First-principles data

Crystal; Symmetry; System; experiment; Theory; Remark; Volume [Å³/atom]
Co11Rh; Pmm2, #25; -; -; MACE-MPA-0 (machine-learned potential); -; 11.3
Ta7NbC2N2; Pm; -2.4% biaxial strain in the (010) plane; -; PBEsol; -; 13.0
AlN; -; (10-10) plane strained biaxially by -2.4%; unstrained AlN (P63mc): volume = 10.43 Å³/atom (diffraction); PBEsol; -; 10.1
Ga4AlAs5; Imm2; +0.75% uniaxial strain along [010]; -; r2SCAN; -; 22.9
Sb3Al3N2As4; P3m1, #156; -; -; revPBE+D3(BJ); -; 21.4
cubic SrF2; Fm-3m, #225; -; volume = 15.54 Å³/atom (diffraction); PBE+D3(BJ); -; 16.7
Cd2STe; Cm, #8; -; -; PET-OMat-S (machine-learned potential); -; 31.0
AlAg; Pmmn, #59; (010) plane strained biaxially by +1.2%; unstrained AlAg (R-3m): volume = 17.18 Å³/atom (diffraction); EAM (force field); doubtful: it relaxed to a cell whose proportions differ from the given one's by over 8%; 16.8
Cu4Pt; Immm, #71; (001) plane strained biaxially by +1.6%; -; PBEsol; -; 12.4
In3PSb2; P3m1, #156; -; -; PBE; -; 33.3
Ti4TaC5; R-3m, #166; uniaxial [0001] strain of +3%; -; GFN1-xTB (tight binding); -; 9.5
Fe6Co; C2/m; +1.6% biaxial strain in the (001) plane; -; EAM (force field); -; 11.9
Al4Ti8CN3; P2/m, #10; (001) plane strained biaxially by +2%; -; PBE; -; 13.8
PtRhRu2; P3m1, #156; -; -; PBEsol; -; 13.9
PtNi; Pm-3m, #221; -; -; revPBE; -; 13.6
Fe2Mn; P-3m1, #164; -; -; MEAM (force field); -; 11.9
LiH2N; P-421m; -; LiH2N (I-4): volume = 8.15 Å³/atom (diffraction); PBE+D3(BJ); -; 7.0
Ga2MgGeN4; Pmm2, #25; -; -; PBEsol; -; 11.6
SnSi3Ge4; P-43m, #215; (111) plane strained biaxially by -2.25%; -; PBEsol; -; 22.2
TiZrN2; P-6m2, #187; (0001) plane strained biaxially by +0.75%; -; LDA; -; 10.4
CoCdO2; P-4m2, #115; -; -; PET-OMat-S (machine-learned potential); not the ground state; 14.5
MnSiN2; Pna2_1, #33; (010) plane strained biaxially by -1%; unstrained MnSiN2 (Pna21): volume = 10.83 Å³/atom (diffraction); r2SCAN; -; 10.6
B1 VC; -; (001) plane strained biaxially by -1%; unstrained VC (Fm-3m): volume = 9.14 Å³/atom (diffraction); SCAN; -; 8.8
NiAuCu2In2; P3m1; -; -; SevenNet-0 (machine-learned potential); -; 15.7
Ti2SrBaO6; P4/mmm, #123; -; -; SevenNet-0 (machine-learned potential); -; 12.7
Hg2ZnSTe2; P3m1, #156; -; -; MACE-MPA-0 (machine-learned potential); -; 31.2
Ti2ZrHfO8; P-4m2, #115; -; -; PBEsol; -; 10.3
Mn3Cu3AsP2; P-62m; -; -; PET-OMat-S (machine-learned potential); not the ground state; 13.3
LuRu5; P6/mmm; -; -; MACE-MPA-0 (machine-learned potential); -; 16.6
SnSe2; Fd-3m, #227; -; SnSe2 (P-3m1): volume = 25.64 Å³/atom (diffraction); PET-OMat-S (machine-learned potential); -; 27.8
IrCoAl2; P4/mmm; +2.4% uniaxial strain along [100]; -; PBEsol; -; 12.5
calcite-type InBO3; -; -; volume = 10.36 Å³/atom (296 K, diffraction); PET-OMAD-S (machine-learned potential); -; 10.5